First-principles data

Compound & Symmetry & Case & Functional & Remark & Result & experiment \\
\hline
HfMnF$_6$ & R$\bar{3}$, No. 148 & - & r²SCAN+U & - & density 4.45 g/cm³; energy above competing phases -2 meV/atom & HfMnF6 (Fm-3m): density = 4.25 g/cm³ (X-ray density, X-ray powder diffraction) \\
V$_4$Li$_5$O$_9$ & P1, No. 1 & - & r²SCAN+U & - & volume 8.6 Å³ per atom & - \\
LiAc2TaO6 & P21/c & - & GGA-PBEsol & - & computed band gap 4.04 eV & - \\
Li2MnI6 & R-3 & - & r²SCAN+rVV10 & - & largest atomic moment 3.58 μB; magnetisation 0.12 T; lead of parallel spins over the best other order 7 meV per magnetic atom & - \\
Al$_4$Ga$_2$O$_9$ & P$\bar{3}$c1, No. 165 & - & DD-r²SCANH with spin-orbit coupling & - & computed band gap 8.26 eV & - \\
NbScSe$_2$I$_5$ & F222, No. 22 & - & r²SCAN+D4 & - & volume 35.6 Å³ per atom & - \\
Pb$_2$SmLi$_4$ & Imma, No. 74 & - & r²SCAN & - & energy of formation -0.42 eV per atom & - \\
CoCs$_3$S$_3$ & Cmcm, No. 63 & - & GGA-PBEsol & - & energy of formation -0.80 eV per atom & - \\
ZrEr$_2$S$_5$ & Pnma, No. 62 & - & GW (G₀W₀@r²SCAN) & 4f levels left out & computed band gap 2.39 eV & - \\
HoMn6GaGe5 & Cmm2 & - & r²SCAN & 4f moments left out & largest atomic moment 3.21 μB; magnetisation 0.00 T; size of the spin polarisation at Fermi level 0.0 %; lead of parallel spins over the best other order -32 meV per magnetic atom & - \\
barium selenide & P6$_3$/mmc, No. 194 & - & r²SCAN+rVV10 & - & volume 43.8 Å³ per atom & BaSe (Fm-3m): volume = 35.94 Å³/atom (diffraction) \\
NaMgP & P63/mmc & - & HSE & - & net moment 0.00 μB per atom & - \\
Rh$_3$Mn$_2$As & Immm, No. 71 & - & r²SCAN & - & largest atomic moment 4.06 μB; magnetisation 0.00 T; size of the spin polarisation at Fermi level 0.0 %; lead of parallel spins over the best other order -30.3 meV per magnetic atom & - \\
Pd$_3$Si$_4$Br$_{22}$ & P$\bar{1}$, No. 2 & - & r²SCAN+rVV10 & - & density 3.83 g/cm³; energy above competing phases 40 meV/atom; cohesive energy 2.94 eV/atom & - \\
AlCrBaP$_2$ & P4$_2$/mmc, No. 131 & - & r²SCAN & - & energy of formation -0.87 eV per atom & - \\
Mn$_2$BaP$_2$ & I4/mmm, No. 139 & - & HSE & - & computed least direct gap 1.19 eV & - \\
Co$_2$BaO$_3$ & Imm2, No. 44 & - & r²SCAN+U & - & largest atomic moment 2.48 μB; magnetisation 0.00 T; lead of parallel spins over the best other order -54 meV per magnetic atom & - \\
KCs$_4$Br$_5$ & R$\bar{3}$m, No. 166 & - & r²SCAN+rVV10 & - & computed least direct gap 5.15 eV & - \\
Mn$_3$CoS$_4$ & Pm, No. 6 & - & r²SCAN & - & density 3.56 g/cm³; energy above competing phases 20 meV/atom; cohesive energy 4.23 eV/atom & - \\
CuCoMgGd$_6$ & Immm, No. 71 & - & r²SCAN & - & volume 27.3 Å³ per atom & - \\
RuLi$_3$O$_4$ & I$\bar{4}$3m, No. 217 & - & r²SCAN & - & net moment 0.00 μB per atom & - \\
Mn$_2$Sr$_2$O$_5$ & Ama2, No. 40 & - & r²SCAN+U & - & volume 13.3 Å³ per atom & Mn2Sr2O5 (Pbam): volume = 12.58 Å³/atom (diffraction) \\
AlNaTe$_2$ & Pna2$_1$, No. 33 & - & HSE & - & computed least direct gap 3.21 eV; computed band gap with spin-orbit coupling 2.93 eV; density 3.65 g/cm³; energy above competing phases 9 meV/atom & - \\
BiBa$_3$O$_3$Br$_3$ & R3m, No. 160 & - & DD-RSH-CAM with spin-orbit coupling & - & computed band gap 6.56 eV & - \\
RbCr2F6 & P4mm & - & r²SCAN+U & - & largest atomic moment 3.05 μB; magnetisation 0.00 T; lead of parallel spins over the best other order -7 meV per magnetic atom & - \\
MgIn2Te4 & I-42m & - & r²SCAN+rVV10 & - & density 5.15 g/cm³; energy above competing phases 109 meV/atom; cohesive energy 2.94 eV/atom & density = 5.39 g/cm³ (β-Cu2HgI4 type) \\
Be$_{14}$Ni$_3$Sc$_2$ & R$\bar{3}$m, No. 166 & - & GGA-PBE & - & volume 10.0 Å³ per atom & - \\
Cu3MnSeS3 & R3m & - & r²SCAN+rVV10 & - & density 4.42 g/cm³; energy above competing phases 66 meV/atom; cohesive energy 3.89 eV/atom & - \\
cubic Laves phase SrPd2 & Fd-3m & (111) surface & GGA-PBE & - & surface energy 0.91 J/m² & - \\
LuAuSn & F-43m & - & r²SCAN & - & density 11.28 g/cm³; energy above competing phases -163 meV/atom; cohesive energy 4.52 eV/atom & - \\
TcKF$_6$ & R$\bar{3}$, No. 148 & - & r²SCAN+rVV10 & - & energy of formation -2.63 eV per atom & - \\
Pt$_2$ScSi$_2$ & P4/nmm, No. 129 & - & r²SCAN & - & volume 16.1 Å³ per atom & - \\